r2SCAN+rVV10 gives SrPbZn₂O₂S₂ (P3m1, no. 156) (uniaxial strain ε = -2.4% along [112̄0]) a strong-absorption onset (α = 10 μm⁻¹) of 3.369 eV, a spectral reflectance at 589 nm of 19.45 %, a refractive index at 589 nm of 2.578, an optical extinction coefficient at a wavelength of 589 nm of 0.000, a refractive index at 193 nm of 2.288 and an optical extinction coefficient at a wavelength of 193 nm of 1.371.
GFN1-xTB (tight binding) gives Al3PAs2 (I-4m2) an elastic stiffness coefficient c44 of 41.26 GPa, an isotropic Poisson ratio (VRH) of 0.300, a theoretical Vickers hardness (H_v, empirical model) of 4.734 GPa, a v_L (polycrystal) of 5.714 km s⁻¹, a polycrystalline transverse sound velocity of 3.052 km s⁻¹ and a Debye temperature from elastic wave velocities of 364.9 K.
N12 predicts that In₇NAs₆ (R3m, no. 160) (biaxial ε_∥ = -0.8%, (0001) plane) has a computed bandgap of 0.00 eV.
WC predicts that M-type LuTaO₄ has a computed bandgap of 3.96 eV.
r2SCAN meta-GGA predicts that AuCuFe₂O₄ (P6̄m2, no. 187) (biaxial ε_∥ = -2.4%, (0001) plane) has an ε_⊥ (normal to the (0001) plane) of 1.258 %.
DFT (PBEsol) gives MoCr₄Al (F4̄3m, no. 216) (uniaxial strain ε = +0.75% along [110]) a DOS within ~0.2 eV of E_F of 0.626 states/eV per atom, a ΔE vs. the undeformed cell of 0.631 meV per atom and a uniaxial stress (tension positive) of 2.095 GPa.
r2SCAN meta-GGA predicts that Mg3RuPd2Pb3 (P-62m) has a mass density of 9.380 g/cm^3, a mean NN distance of 2.838 Å, an a-axis lattice constant of 7.711 Å, a c of 3.466 Å and an average nearest-neighbor distance at the 4-coordinate Pb site of 2.784 Å.
SG4 predicts that YCu₂As₂Te₂O₄ (I4/mmm, no. 139) has a DOS within ~0.4 eV of E_F of 0.183 states/eV per atom.
PET-OMat-S (machine-learned potential) predicts that Ag2ZnSnS4 (P-42c) has a cell volume per atom of 23.6 Å³/atom.
HSE06 hybrid DFT predicts that MgIn2Se2Te2 (C2) (-3.6% biaxial strain in the (001) plane) has an a-axis lattice constant of 8.266 Å, a unit-cell edge length b of 11.59 Å, a c of 6.129 Å, a mass density of 5.071 g/cm^3, a mean NN distance of 2.628 Å and a shortest Se–X distance (X in the first shell) of 2.563 Å.
r2SCAN+SOC predicts that Mg₃Hg₂Se₅ (I4̄m2, no. 119) (remark: doubtful: it includes the strain energy of another functional's geometry) has a heat of formation of -0.98 eV atom⁻¹.
rev-vdW-DF2 predicts that BeCu₂GeS₄ (I4̄, no. 82) has a strong-absorption onset (α = 10 μm⁻¹) of 1.613 eV, a spectral reflectance at 589 nm of 26.52 %, a refractive index at 589 nm of 2.679, an optical extinction coefficient at a wavelength of 589 nm of 1.024, a refractive index at 193 nm of 2.550 and an optical extinction coefficient at a wavelength of 193 nm of 1.631.
HSE06 hybrid DFT predicts that PdAgSn₆ (R3̄, no. 148) has a DOS within ~0.2 eV of E_F of 0.326 states/eV per atom.
HSE06 hybrid DFT gives InSbTe₂ (C2/m, no. 12) a computed bandgap of 0.72 eV.
DFT (PBEsol) predicts that Be4FeGe (F-43m) has a Voigt–Reuss–Hill shear modulus of 93.04 GPa, a polycrystalline Young's modulus (Hill) of 232.7 GPa, an elastic stiffness coefficient c11 of 349.2 GPa, an elastic stiffness coefficient c12 of 58.46 GPa, an elastic stiffness coefficient c44 of 68.47 GPa and an isotropic Poisson ratio (VRH) of 0.250.
r2SCAN meta-GGA gives Cu₂ZnSnS₄ (Aem2, no. 39) a DOS within ~0.4 eV of E_F of 0.210 states/eV per atom.
HSE06 hybrid DFT gives ScInGa₂S₆ (Imm2, no. 44) a cell volume per atom of 21.6 Å³/atom.
DFT (PBEsol) predicts that Fe₂Co₃PtNi₂ (Pmm2, no. 25) has a bulk modulus K of 234 GPa.
HSE06 hybrid DFT predicts that Pb₂GeCdTe₄ (Cmmm, no. 65) (remark: doubtful: it includes the strain energy of another functional's geometry) has a heat of formation of -0.28 eV atom⁻¹.
r2SCAN meta-GGA predicts that K₂BaMnV₂O₈ (P3̄m1, no. 164) (biaxial ε_∥ = +2%, (112̄0) plane) has a largest local spin magnetic moment μ_spin of 4.475 Bohr magnetons, a ΔE vs. the undeformed cell of 4.634 meV per atom and an average of the two in-plane principal stresses (tension taken as positive) of 2.583 GPa.
HSE06 hybrid DFT gives LuFeSi (I4/mmm, no. 139) (remark: doubtful: it relaxed to a cell whose proportions differ from the given one's by over 8%) a net magnetic moment μ of 1.13 Bohr magnetons per atom.
v2-sregTM gives Ta₇Fe₆ (R3̄m, no. 166) a DOS within ~0.4 eV of E_F of 0.940 states/eV per atom, a DOS spin polarization near E_F of -8.62 % and a largest local spin magnetic moment μ_spin of 1.379 Bohr magnetons.
DFT (PBEsol) gives Ag₃PS₄ (Pmn2₁, no. 31) (uniaxial strain ε = -1.2% along [010]) a cell volume per atom of 20.6 Å³/atom. In the lab, unstrained Ag3PS4 (Pmn21) shows a volume of 21.32 Å³/atom (diffraction).
DFT (PBEsol) gives ZnCd₃S₄ (Pm, no. 6) a heat of formation of -0.65 eV atom⁻¹.